Computed values

We ran PBE on Mg4As2O9 (space group P-3c1) (-3.6% biaxial strain in the (0001) plane) and found that its lattice constant a is 4.885 Å, its lattice constant c is 13.95 Å, its density is 4.505 g/cm³, its mean distance to the nearest neighbour is 1.874 Å, its shortest distance from Mg to its first shell of neighbours is 1.979 Å and its longest distance from Mg to its first shell of neighbours is 2.176 Å.

When SrCaHf2O6 (space group I-42m) (-1.2% biaxial strain in the (001) plane) is calculated with r2SCAN, the lattice constant a is 5.606 Å, the lattice constant c is 8.300 Å, the density is 7.394 g/cm³, the mean distance to the nearest neighbour is 2.155 Å, the shortest distance from Hf to its first shell of neighbours is 2.058 Å and the longest distance from Hf to its first shell of neighbours is 2.075 Å.

We ran rev-vdW-DF2 on CdCl2-type CoCl$_{2}$ and found that its lattice constant a is 3.477 Å, its lattice constant c is 17.14 Å, its density is 3.604 g/cm³, its mean distance to the nearest neighbour is 2.415 Å, its shortest distance from Cl to its first shell of neighbours is 2.415 Å and its longest distance from Cl to its first shell of neighbours is 2.415 Å. In the lab, it shows a = 3.553, c = 17.359 Å (diffraction) and a density of 3.37 g/cm³ (298 K).

When MnCoNi6 (space group P4/mmm) (+0.8% biaxial strain in the (001) plane) is calculated with PBEsol, the lattice constant a is 3.512 Å, the lattice constant c is 6.943 Å, the density is 9.034 g/cm³, the mean distance to the nearest neighbour is 2.452 Å, the shortest distance from Ni to its first shell of neighbours is 2.441 Å and the longest distance from Ni to its first shell of neighbours is 2.498 Å.

We ran PBE on alpha-Ti (space group #194) and found that its lattice constant a is 2.939 Å, its lattice constant c is 4.650 Å, its density is 4.569 g/cm³, its mean distance to the nearest neighbour is 2.878 Å, its shortest distance from Ti to its first shell of neighbours is 2.878 Å and its longest distance from Ti to its first shell of neighbours is 2.939 Å. In the lab, it shows a = 2.951, c = 4.683 Å (polycrystal, X-ray diffraction) and a density of 4.51 g/cm³ (hex).

We ran PBE on K$_{2}$FeCoSe$_{4}$ (space group #5) and found that its lattice constant a is 7.293 Å, its lattice constant b is 11.76 Å, its lattice constant c is 5.543 Å, its density is 3.848 g/cm³, its mean distance to the nearest neighbour is 2.603 Å and its β of the conventional cell is 112.6 °.

We ran PBE on SnSi$_{7}$C$_{8}$ (space group #160) and found that its lattice constant a is 3.157 Å, its lattice constant c is 62.22 Å, its density is 3.817 g/cm³, its mean distance to the nearest neighbour is 1.904 Å, its shortest distance from Si to its first shell of neighbours is 1.849 Å and its longest distance from Si to its first shell of neighbours is 1.928 Å.

We ran PBEsol on GaAlBi$_{2}$ (space group #156) and found that its lattice constant a is 4.472 Å, its lattice constant c is 7.362 Å, its density is 6.702 g/cm³, its mean distance to the nearest neighbour is 2.742 Å, its shortest distance from Ga to its first shell of neighbours is 2.742 Å and its longest distance from Ga to its first shell of neighbours is 2.747 Å.

When CoNi2GeAl2 (space group P4mm) (+1.2% uniaxial strain along [110]) is calculated with PBE, the lattice constant a is 2.925 Å, the lattice constant c is 8.604 Å, the density is 6.835 g/cm³, the mean distance to the nearest neighbour is 2.493 Å, the shortest distance from Ni to its first shell of neighbours is 2.499 Å and the longest distance from Ni to its first shell of neighbours is 2.925 Å.

We ran PBE on Pt$_{2}$Si$_{3}$ (space group #194) and found that its lattice constant a is 3.940 Å, its lattice constant c is 12.10 Å, its density is 9.690 g/cm³, its mean distance to the nearest neighbour is 2.478 Å, its shortest distance from Pt to its first shell of neighbours is 2.434 Å and its longest distance from Pt to its first shell of neighbours is 2.733 Å. Experimentally, Pt2Si3 (P63/mmc) has a = 3.841, c = 11.924 Å (film, X-ray diffraction).

When Sr$_{2}$AsH (space group #123) is calculated with PBE, the lattice constant a is 5.096 Å, the lattice constant c is 4.116 Å, the density is 3.902 g/cm³ and the mean distance to the nearest neighbour is 2.730 Å.

When Ce$_{3}$Al (space group #221) is calculated with LDA, the lattice constant a is 4.514 Å, the density is 8.073 g/cm³ and the mean distance to the nearest neighbour is 3.192 Å. In experiments on Ce3Al (hexagonal, P63/mmc), the density is 6.342 g/cm³ (X-ray density).

We ran PBEsol on InAlP2 (space group P-4m2) (-1.5% biaxial strain in the (001) plane) and found that its lattice constant a is 3.950 Å, its lattice constant c is 5.755 Å, its density is 3.769 g/cm³, its mean distance to the nearest neighbour is 2.409 Å, its shortest distance from Al to its first shell of neighbours is 2.373 Å and its longest distance from Al to its first shell of neighbours is 2.373 Å.

We ran r2SCAN on HfZrTi$_{4}$N$_{6}$ (space group #12) (uniaxial [001] strain of +1.6%) and found that its lattice constant a is 15.90 Å, its lattice constant b is 3.073 Å, its lattice constant c is 5.427 Å, its density is 7.269 g/cm³, its mean distance to the nearest neighbour is 2.160 Å and its shortest distance from Zr to its first shell of neighbours is 2.245 Å.

When YVCoAu (space group #38) (at 5 GPa) is calculated with PBE, the lattice constant a is 4.369 Å, the lattice constant b is 3.179 Å, the lattice constant c is 10.45 Å, the density is 9.054 g/cm³, the mean distance to the nearest neighbour is 2.477 Å and the shortest distance from V to its first shell of neighbours is 2.270 Å.

We ran rev-vdW-DF2 on PbSi$_{3}$C$_{2}$Ge$_{2}$ (space group #156) and found that its lattice constant a is 3.192 Å, its lattice constant c is 15.06 Å, its density is 5.759 g/cm³, its mean distance to the nearest neighbour is 2.164 Å, its shortest distance from Pb to its first shell of neighbours is 2.452 Å and its longest distance from Pb to its first shell of neighbours is 2.452 Å.

When Zn$_{2}$Hg$_{2}$Se$_{3}$Te (space group #6) (at 4 GPa) is calculated with PBEsol, the lattice constant a is 6.903 Å, the lattice constant b is 4.103 Å, the lattice constant c is 7.079 Å, the density is 7.425 g/cm³, the mean distance to the nearest neighbour is 2.482 Å and the shortest distance from Te to its first shell of neighbours is 2.565 Å.

When Fe5Pt3Ni4 (space group Pm) (-2.4% biaxial strain in the (001) plane) is calculated with PBEsol, the lattice constant a is 5.024 Å, the lattice constant b is 3.542 Å, the lattice constant c is 8.296 Å, the density is 12.94 g/cm³, the mean distance to the nearest neighbour is 2.498 Å and the shortest distance from Fe to its first shell of neighbours is 2.482 Å.

We ran rVV10 on AlB3N4 (space group Imm2) and found that its lattice constant a is 2.652 Å, its lattice constant b is 13.17 Å, its lattice constant c is 4.723 Å, its density is 2.323 g/cm³ and its mean distance to the nearest neighbour is 1.506 Å.

When InAlPSb (space group Pmm2) (+0.75% uniaxial strain along [100]) is calculated with PBEsol, the lattice constant a is 4.237 Å, the lattice constant b is 4.271 Å, the lattice constant c is 5.984 Å, the density is 4.517 g/cm³, the mean distance to the nearest neighbour is 2.526 Å and the shortest distance from Al to its first shell of neighbours is 2.444 Å.

We ran PBE on an atomically thin sheet of Hg$_{2}$ClBr$_{3}$ (remark: doubtful) and found that its lattice constant a is 4.894 Å and its mean distance from the Hg site to its 6 nearest neighbours is 3.036 Å.

When cubic Mg$_{2}$Ge (at 2 GPa) is calculated with r2SCAN, the lattice constant a is 6.283 Å, the density is 3.246 g/cm³, the mean distance to the nearest neighbour is 2.721 Å, the shortest distance from Mg to its first shell of neighbours is 2.721 Å, the longest distance from Mg to its first shell of neighbours is 2.721 Å and the change in volume is -3.342 %. As measured, Mg2Ge (Fm-3m) at ambient pressure has a = 6.39 Å and a density of 3.09 g/cm³ (298 K).

When Fe$_{6}$GaSn (space group #123) is calculated with PBEsol, the lattice constant a is 3.701 Å, the lattice constant c is 7.229 Å, the density is 8.777 g/cm³, the mean distance to the nearest neighbour is 2.549 Å, the shortest distance from Sn to its first shell of neighbours is 2.617 Å and the longest distance from Sn to its first shell of neighbours is 2.649 Å.

We ran PBE on B2 LuAu and found that its lattice constant a is 3.537 Å, its density is 13.96 g/cm³ and its mean distance to the nearest neighbour is 3.063 Å. When it is measured, a = 3.495 Å (diffraction).